Simulation summary

BeLi2MnP2 in P4/nmm | r2SCAN+rVV10 | crystal density: 2.63 g/cm^3 | energy relative to the most stable decomposition products: 41 meV atom⁻¹ | energy of cohesion: 3.62 eV/atom
RbCo2TeO6 in P312 | r2SCAN+rVV10 | net spin moment: 0.0 μB per atom
FeF2 in C2/m | r2SCAN+U | largest atomic magnetic moment: 3.50 μ_B | μ0M: 0.64 T | min(E_non-FM) − EFM: -13 meV per magnetic atom; vs expt.: FeF2 (P42/mnm): ordered moment 4 μB (for Fe, 23 K); FeF2 (amorphous): saturation moment per atom 1.3 μB (film, approximate; saturated at high field, below 21 K, magnetization)
MnO9P3Tl in Pnma | DFT (r2SCAN) | calculated smallest valence-to-conduction band separation at the same k-point: 3.49 eV
CoGa4ZnZr in P4/mmm, spin-paired calculation | DFT (r2SCAN) | atomic volume: 16 Å3/atom
Fe3O6V in Pna21 | hybrid DFT (HSE06) | atomic volume: 11 Å3/atom
Al9Ca4Li3Y2 in R-3m | DFT (r2SCAN) | E_form: -0.3 eV/atom
CrLiO4Ti in Imma | PBEsol+DMFT at 600 K, paramagnetic | largest single-axis instantaneous local moment from dynamical mean-field theory: 3.06 μ_B | largest dynamically screened local magnetic moment along a single axis in the paramagnetic phase (DMFT): 2.9 μ_B | DMFT band gap in the paramagnetic phase: 2.4 eV
half-Heusler CdLiP in F-43m | r2SCAN+rVV10 | bulk modulus B: 61 GPa
SrMg(CO3)2 in R-3 | hybrid DFT (HSE06) | calculated smallest valence-to-conduction band separation at the same k-point: 7.33 eV | crystal density: 3.33 g/cm^3 | energy relative to the most stable decomposition products: 3 meV atom⁻¹
spinel Mg2O4Si | DFT (r2SCAN) | modulus of rigidity: 129 GPa | Young's modulus (Y): 316 GPa; vs expt.: shear modulus 119 GPa (γ, ringwoodite, spinel, single crystal, 298 K); Mg2O4Si (Pnma): Young's modulus 198 GPa (296 K, from the bulk modulus and Poisson's ratio measured by Chung)
CaAu2O4 in I41/a | DFT (r2SCAN) | net spin moment: 0.0 μB per atom